r2SCAN meta-GGA predicts that Sb5Sc8Sn (I-4) has an atomic volume of 23.7 A^3/atom. r2SCAN meta-GGA gives La5NiSn2 (Pbam) an atomic volume of 31.8 A^3/atom. r2SCAN meta-GGA gives AlBaCuPd (R3m) an atomic volume of 23.6 A^3/atom. r2SCAN meta-GGA predicts that Cu2NaSb2Y (P-3m1) has an atomic volume of 23.1 A^3/atom. r2SCAN+U+rVV10 gives Cl6CrCu2 (P-1) an atomic volume of 20.5 A^3/atom. r2SCAN+U gives CoSn2V3(PO4)6 (P1) an atomic volume of 12.7 A^3/atom. r2SCAN meta-GGA predicts that Ge2PtSr (R-3m) has an atomic volume of 21.8 A^3/atom. r2SCAN+rVV10 predicts that BrI2OV (C2/m) has an atomic volume of 26.6 A^3/atom. r2SCAN meta-GGA predicts that Co2Pt (C2/m) has an atomic volume of 12.6 A^3/atom. r2SCAN+rVV10 gives Ba4BiPBr2 (P2/m) an atomic volume of 39.8 A^3/atom. r2SCAN meta-GGA gives RhSn (P6_3/mmc) an atomic volume of 19.0 A^3/atom. Experiment gives RhSn (P213) a volume of 16.90 Å³/atom (diffraction). r2SCAN meta-GGA predicts that F6K3Np (P2_1/c) has an atomic volume of 19.6 A^3/atom. r2SCAN meta-GGA gives ordered Cs0.5Na0.5GaH4 (R-3) an atomic volume of 16.7 A^3/atom. r2SCAN meta-GGA predicts that Ag9SnZn2 (P4/mmm) has an atomic volume of 17.3 A^3/atom. r2SCAN+U predicts that Cl6MgRbU (P-31c) has an atomic volume of 32.9 A^3/atom. r2SCAN+rVV10 predicts that At2Eu (P-3m1) has an atomic volume of 46.2 A^3/atom.